First-principles data

SbS24I3 (No. 160) by r2SCAN+D4 → average volume per atom 28 Å³/atom; vs expt.: volume 28.12 Å³/atom (diffraction)
CoLaBaO4 (No. 4) by r2SCAN+U → maximum on-site magnetic moment 2.80 μB, saturation magnetisation μ_0M_s 0.00 T, energy change from FM to the most stable non-FM ordering -141 meV per magnetic atom
SnMgTl2S4 (No. 121) by HSE → calculated smallest direct gap 1.36 eV
tetragonal strontium hafnate (No. 140) by r2SCAN+U → formation enthalpy -3.7 eV per atom; vs expt.: SrHfO3 (monoclinic): formation enthalpy -1783.6 kJ/mol (298 K)
Mn4SeS3 (P-43m) by HSE → calculated bandgap 3.1 eV
FeCs2F6 (No. 139) by GGA-PBE → average volume per atom 22 Å³/atom
V3SiO6 (P-1) by r2SCAN+U → crystallographic density Dx 4.78 g/cm^3, formation energy with respect to competing phases 78 meV/atom
La2Bi4Te7F4 (R-3m) by HSE → calculated bandgap 1.2 eV
NaB3CN2 (No. 38) by r²SCAN → crystallographic density Dx 2.02 g/cm^3, E_coh 6.14 eV per atom
ZrNbCH (No. 164) by GGA-PBE → formation enthalpy -0.7 eV per atom
Re3MoW4 (No. 115) by GGA-PBE → average volume per atom 16 Å³/atom
Rb2SeCl6 (No. 225) by r2SCAN+rVV10 → total magnetic moment per atom 0.0 Bohr magnetons per atom